| Formula | Space group | Case | Method | Volume [Å³/atom] | experiment |
|---|---|---|---|---|---|
| W$_{3}$MoGe$_{2}$Si$_{6}$ | Pm, No. 6 | uniaxially strained by +3% along [010] | MACE-MPA-0 (machine-learned potential) | 14.2 | - |
| HfV$_{3}$Ga$_{2}$C$_{2}$ | P3m1, No. 156 | - | PET-OMAD-S (machine-learned potential) | 12.6 | - |
| Si2Te | Cmcm | - | r²SCAN+rVV10 | 25.9 | - |
| CdSnS | P3m1, No. 156 | ε$_{biax}$ = +1.2% in the (0001) plane | DFT (PBEsol) | 23.2 | - |
| HfTiGe$_{2}$O$_{8}$ | I-4, No. 82 | ε$_{biax}$ = -1.6% in the (001) plane | r2SCAN meta-GGA | 9.7 | - |
| YbRuO$_{3}$ | Pnma, No. 62 | - | r2SCAN meta-GGA | 11.3 | - |
| Hf$_{2}$ZrScNb$_{4}$ | Cmm2, No. 35 | Cmm2 chemical order, 67% hetero-pairs | PET-OMAD-S (machine-learned potential) | 19.6 | - |
| TaP | I4$_{1}$md, No. 109 | ε$_{biax}$ = -3% in the (100) plane | DFT-LDA | 14.7 | - |
| fcc Ti | - | - | r2SCAN meta-GGA | 17.4 | Ti (P63/mmc): volume 17.64 Å³/atom (diffraction) |
| Sc$_{3}$In$_{2}$Al$_{2}$N$_{7}$ | R3m, No. 160 | - | PET-OMAD-S (machine-learned potential) | 10.7 | - |
| LiS | I4/mmm, No. 139 | - | r2SCAN meta-GGA | 20.6 | - |
| ordered Hf$_{0.5}$Zr$_{0.5}$W$_{2}$ | F-43m, No. 216 | - | HSE06 hybrid DFT | 18.3 | - |
| CsRbI$_{2}$O$_{6}$ | Pm, No. 6 | - | r2SCAN meta-GGA | 19.5 | - |
| Na$_{2}$H$_{4}$InO$_{4}$I | P4/nmm, No. 129 | - | r2SCAN meta-GGA | 14.3 | - |
| Ga$_{8}$TeSe$_{4}$S$_{3}$ | P3m1, No. 156 | ε$_{biax}$ = -1.6% in the (0001) plane | r²SCAN+D3(BJ) | 23.5 | - |
| Sc6CoNi | Fmmm | - | PET-OMat-S (machine-learned potential) | 20.3 | - |
| WMoCo | P3m1, No. 156 | - | MACE-MPA-0 (machine-learned potential) | 14.3 | - |
| Cd$_{2}$MgS$_{2}$Se | Imm2, No. 44 | - | DFT (PBEsol) | 25.1 | - |
| Ag$_{3}$In$_{2}$Sn$_{3}$ | R-3m, No. 166 | - | r²SCAN+rVV10 | 22.7 | - |
| WMo$_{2}$S$_{2}$Te$_{4}$ | P3m1, No. 156 | uniaxially strained by -1% along [11-20] | rev-vdW-DF2 | 23.2 | - |
| Mo$_{3}$VSe$_{8}$ | Pmm2, No. 25 | - | r²SCAN+rVV10 | 20.4 | - |
| Al$_{4}$Se$_{4}$TeS | Pmm2, No. 25 | - | r2SCAN meta-GGA | 28.0 | - |
| Li$_{3}$Hg$_{2}$In$_{3}$Se$_{8}$ | P-4, No. 81 | - | PET-OMat-S (machine-learned potential) | 28.0 | - |
| C$_{16}$H$_{11}$ClO | P1, No. 1 | - | PET-MAD-S 1.6+D3(BJ) (machine-learned potential) | 10.1 | volume 10.22 Å³/atom (100 K, diffraction) |